{"formula": "MgO3Si perovskite", "xc": "r2SCAN+D3(BJ)-ATM", "min. optical phonon freq. at Γ (imag. as negative) [cm⁻¹]": 184.1, "average high-frequency dielectric constant": 3.177, "direction-averaged n(0)": 1.782, "observed": "refractive index = 1.724 (orthorhombic perovskite, single crystal, at 589 nm, middle principal value); MgO3Si (Pbca): electronic permittivity = 2.66 (along c, 60 K, polarised infrared reflectance)"}
{"formula": "zinc titanium nitride (ZnTiN2)", "sg": "I-42d", "xc": "DFT-PBEsol", "ε_s": 15.3}
{"formula": "ordered Mg0.5Cd0.5Se0.5Te0.5", "sg": "R3m", "case": "under 1 GPa pressure", "xc": "r2SCANh", "calculated E_g^dir [eV]": 2.050}
{"formula": "niobium nitride (Nb4N5)", "sg": "I4/m", "case": "+1.5% axial strain in the [100] direction", "xc": "DFT-HSE06", "min. optical phonon freq. at Γ (imag. as negative) [cm⁻¹]": 115.6}
{"formula": "ordered Ti0.5Zr0.5S0.5Se1.5", "sg": "P1", "xc": "HISS", "calculated energy gap [eV]": 1.06}
{"formula": "ordered BeCd0.5Zn0.5Te2", "sg": "I-4", "xc": "mTASK", "conduction-band effective mass [mₑ]": 0.36}
{"formula": "ordered Hf0.5Zr0.25Ti0.25S2", "sg": "Pm", "xc": "HSE06+D3", "remark": "doubtful: the cell and its end members may not have kept one structure", "E_mix (ref. HfZrS4 and HfTiS4, both P2/m) [meV atom⁻¹]": 7.755}
{"formula": "Mg5OSe4", "sg": "Immm", "xc": "DFT-PBEsol", "direction-averaged hole mass m_h (harmonic mean) [mₑ]": 0.465}
{"formula": "calcium titanium tin oxide (CaTiSnO5)", "sg": "C2/c", "xc": "DFT-HSE06", "enthalpy of formation [eV per atom]": -2.52}
{"formula": "CdSc2S4", "sg": "P-42m", "case": "on the lattice of CdAl2S4", "xc": "HSE03", "calculated E_g^dir [eV]": 3.001, "observed": "unstrained CdSc2S4 (spinel, Fd-3m): band gap = 2.3 eV"}
{"formula": "Ba2NPSr", "sg": "P4/mmm", "xc": "DFT (LDA)", "enthalpy of formation [eV per atom]": -1.00}
{"formula": "GeInS", "sg": "R-3m", "xc": "DFT (LDA)", "remark": "doubtful: the gap is so narrow that the bands may be crossed or inverted", "calculated E_g^dir [eV]": 0.107}
{"formula": "yttrium silver oxide (YAgO2)", "sg": "P63/mmc", "case": "under 8 GPa pressure", "xc": "WC", "calculated energy gap [eV]": 2.58}
{"formula": "copper telluride (Cu3Te2)", "sg": "P4mm", "xc": "AM05", "V/N [Å³/atom]": 18.9}
{"formula": "Sc3ZnAl2", "sg": "P4/mmm", "xc": "DFT-PBEsol", "remark": "without LO-TO splitting", "highest-frequency Γ mode without LO–TO splitting [cm⁻¹]": 288}
{"formula": "Ga2La2O2SSe3", "sg": "Pmc21", "xc": "optB88-vdW", "calculated E_g^dir [eV]": 1.718}
{"formula": "ordered Ba0.5Sr0.5Te", "sg": "R-3m", "case": "under uniaxial strain of +3% in the [11-20] direction, other dimensions fixed", "xc": "MACE-MPA-0 (machine-learned potential)", "min. optical phonon freq. at Γ (imag. as negative) [cm⁻¹]": 70.03}
{"formula": "AlB3N4", "sg": "P-4m2", "case": "ε_biax = +3.6% in the (001) plane", "xc": "DFT-r2SCAN", "strain energy [meV atom⁻¹]": 35.57, "direction-averaged in-plane stress σ_ip (positive for tension) [GPa]": 22.12}
{"formula": "BN2Sb", "sg": "P-4m2", "xc": "optB88-vdW", "remark": "doubtful: it relaxed to a cell whose proportions differ from the given one's by over 8%", "V/N [Å³/atom]": 11.0}
{"formula": "CdLiPTe4", "sg": "I-4", "xc": "DFT (LDA)", "V/N [Å³/atom]": 30.7}
{"formula": "BrClH2O2PbSr", "sg": "Cm", "case": "+2% axial strain in the [100] direction", "xc": "MS0", "strain energy [meV atom⁻¹]": 0.503, "uniaxial stress (tension positive) [GPa]": 0.582}
{"formula": "cadmium beryllium zinc oxide (CdBeZn2O4)", "sg": "I-42m", "xc": "SevenNet-l3i5 (machine-learned potential)", "min. optical phonon freq. at Γ (imag. as negative) [cm⁻¹]": 118.9}
{"formula": "calcium lead tin telluride (CaPb2SnTe4)", "sg": "P4/mmm", "case": "ε_biax = -2.4% in the (001) plane", "xc": "MACE-MPA-0 (machine-learned potential)", "V/N [Å³/atom]": 32.8}
{"formula": "LiLa2O3H", "sg": "Immm", "xc": "DD-PBE0+SOC", "calculated energy gap [eV]": 3.47}
{"formula": "lead niobium oxide (Pb3Nb2O8)", "sg": "R-3m", "xc": "r2SCAN+rVV10", "conduction-band effective mass [mₑ]": 1.41}
{"formula": "Au-Cu compound AuCu7", "sg": "Fm-3m", "xc": "DFT-HSE06", "electronic density of states near the Fermi level (within about 0.2 eV) [states/eV per atom]": 0.252}
{"formula": "ordered Ba0.5Ca0.5Au2Si2", "sg": "Cmmm", "xc": "DFT-r2SCAN", "enthalpy of formation [eV per atom]": -0.48}
{"formula": "chalcopyrite BCuS2", "case": "-0.5% axial strain in the [110] direction", "xc": "DFT-r2SCAN", "V/N [Å³/atom]": 14.0}
{"formula": "Pt-Li compound PtLi3", "sg": "Pmmm", "xc": "HISS", "electronic density of states near the Fermi level (within about 0.2 eV) [states/eV per atom]": 0.247, "average Fermi velocity [10⁵ m/s]": 8.379}
{"formula": "HfTi2Se6", "sg": "P-31m", "xc": "DFT (LDA)", "enthalpy of formation [eV per atom]": -1.20}
{"formula": "TaVAu10", "sg": "Imm2", "xc": "DFT-PBEsol", "remark": "not the ground state", "E_mix (ref. TaAu5 and VAu5, both P-62m) [meV atom⁻¹]": 2.527, "Poisson's ratio (Hill)": 0.373, "polycrystalline longitudinal sound velocity [km/s]": 3.660, "polycrystalline shear wave velocity [km/s]": 1.649, "Debye temperature Θ_D from the average sound velocity [K]": 216.5}
{"formula": "HfZrB4", "sg": "Immm", "xc": "DFT-r2SCAN", "ρ(300 K) [μΩ·cm]": 5.1}